{"compound": "BiAu3Se3", "space_group": "#161", "method": "r²SCAN+D4", "atomic volume [Å^3/atom]": 25}
{"compound": "MnF3", "space_group": "#15", "method": "r²SCAN+rVV10", "atomic volume [Å^3/atom]": 12, "experiment": "volume = 12.55 Å³/atom (diffraction)"}
{"compound": "CsRuO3", "space_group": "#194", "method": "HSE", "atomic volume [Å^3/atom]": 19}
{"compound": "Cs2RbScAs2O6", "space_group": "#164", "method": "r²SCAN", "atomic volume [Å^3/atom]": 19}
{"compound": "MgFeO(AsO4)", "space_group": "#15", "method": "r²SCAN", "atomic volume [Å^3/atom]": 12}
{"compound": "Ta4C3N", "space_group": "#194", "method": "r²SCAN", "atomic volume [Å^3/atom]": 11}
{"compound": "Ca5Pt3", "space_group": "#140", "system": "no spin", "method": "r²SCAN", "atomic volume [Å^3/atom]": 24}
{"compound": "K2SrTa2O7", "space_group": "#139", "method": "r²SCAN", "atomic volume [Å^3/atom]": 14, "experiment": "volume = 14.42 Å³/atom (diffraction)"}
{"compound": "Ba2PdTe", "space_group": "#166", "method": "r²SCAN+rVV10", "atomic volume [Å^3/atom]": 38}
{"compound": "HfW2O8", "space_group": "P213", "method": "r²SCANh", "atomic volume [Å^3/atom]": 17}
{"compound": "Lu2Ni3Si", "space_group": "#194", "method": "r²SCAN", "atomic volume [Å^3/atom]": 15}
{"compound": "MgB2C2", "space_group": "#58", "method": "GGA-PBEsol", "atomic volume [Å^3/atom]": 9}
{"compound": "CaGeN2", "space_group": "#33", "method": "r²SCAN", "atomic volume [Å^3/atom]": 14}
{"compound": "K4As2O7Br2", "space_group": "#5", "method": "r²SCAN", "atomic volume [Å^3/atom]": 21}
{"compound": "MnRe2O8", "space_group": "P-3m1", "method": "r²SCAN+rVV10", "atomic volume [Å^3/atom]": 16}
{"compound": "KScIr4P4", "space_group": "#123", "method": "r²SCAN", "atomic volume [Å^3/atom]": 18}
{"compound": "Cs2HgOBr2", "space_group": "C2/m", "method": "r²SCAN+rVV10", "atomic volume [Å^3/atom]": 33}
{"compound": "Cu2MgSiS4", "space_group": "Pmn21", "method": "r²SCAN+rVV10", "atomic volume [Å^3/atom]": 18, "experiment": "volume = 18.83 Å³/atom (293 K, diffraction)"}
{"compound": "U2Si", "space_group": "P6/mmm", "method": "r²SCAN", "atomic volume [Å^3/atom]": 18}
{"compound": "K2MnP", "space_group": "#129", "method": "r²SCAN", "atomic volume [Å^3/atom]": 38}
{"compound": "NiFe2CrO6", "space_group": "#146", "method": "r²SCAN", "atomic volume [Å^3/atom]": 10}
{"compound": "Ni2MnF6", "space_group": "#136", "method": "GGA-PBEsol", "atomic volume [Å^3/atom]": 11}
{"compound": "TlV2O5", "space_group": "#9", "method": "r²SCAN", "atomic volume [Å^3/atom]": 16}
{"compound": "Sr3Ca5Ni", "space_group": "#156", "method": "GGA-PBE", "atomic volume [Å^3/atom]": 42}
{"compound": "Rh2NbAl", "space_group": "Fm-3m", "method": "GGA-PBE", "atomic volume [Å^3/atom]": 15}
{"compound": "CrRh2VO6", "space_group": "#146", "method": "r²SCAN", "atomic volume [Å^3/atom]": 10}
{"compound": "Sr12(O2)13", "space_group": "#2", "method": "r²SCAN", "atomic volume [Å^3/atom]": 15}
{"compound": "EuNiAs", "space_group": "#194", "method": "r²SCAN", "atomic volume [Å^3/atom]": 20}
{"compound": "U2O5", "space_group": "Cmmm", "method": "r²SCAN+rVV10", "atomic volume [Å^3/atom]": 18, "experiment": "U2O5 (Pnma): volume = 16.04 Å³/atom (diffraction)"}
{"compound": "K5Co8S10", "space_group": "#1", "method": "r²SCAN", "atomic volume [Å^3/atom]": 21}
{"compound": "CaC6", "space_group": "#166", "method": "r²SCAN+rVV10", "atomic volume [Å^3/atom]": 10}
{"compound": "KAu3S2", "space_group": "#166", "method": "HSEsol", "atomic volume [Å^3/atom]": 28}